Compound & Space group & Case & Theory & Remark & Result & experiment \\
\hline
AuKO2 & Cmcm & - & HSE06 & - & volume 19.7 Å³/atom & AuKO2 (Pmmm): volume 15.75 Å³/atom (diffraction) \\
cristobalite-type AlO4P & I-4 & - & PET-OMat-S (machine-learned potential) & - & volume 16.1 Å³/atom & AlO4P (P3121): volume 12.86 Å³/atom (diffraction) \\
NbAs & P4/nmm & on the lattice of HfAs & WC & - & computed band gap 0.00 eV & unstrained NbAs (I41md): band gap 0 eV (metallic, no gap) \\
kotulskite (PdTe) & - & - & HSE06 & without LO-TO splitting & highest zone-center phonon frequency 181 cm-1 & - \\
BeZn2Te3 & P3m1 & - & PBEsol & - & volume 26.0 Å³/atom & - \\
GeSbScSe4 & R3m & - & r2SCAN+rVV10 & - & lattice constant a 3.896 Å; lattice constant c 39.97 Å; density 5.263 g/cm³; mean distance to the nearest neighbour 2.684 Å & - \\
Ag2AlY3 & P4/mmm & - & BEEF-vdW & - & density of states within about 0.4 eV of the Fermi level 0.812 states/eV per atom & - \\
Ag2HgSSnTe3 & Cm & - & HSE06 & - & volume 31.5 Å³/atom & - \\